Computed values

Crystal; Space group; Method; Result; lab value
Al7P2N3Sb2; R3m, no. 160; r2SCAN; volume 17 A^3/atom; -
LiAlSe2; I-42d; CAM-B3LYP+SOC; calculated energy band gap 6.7 eV; LiAlSe2 (Pna21): band gap = 3.6 eV (powder, optical band gap)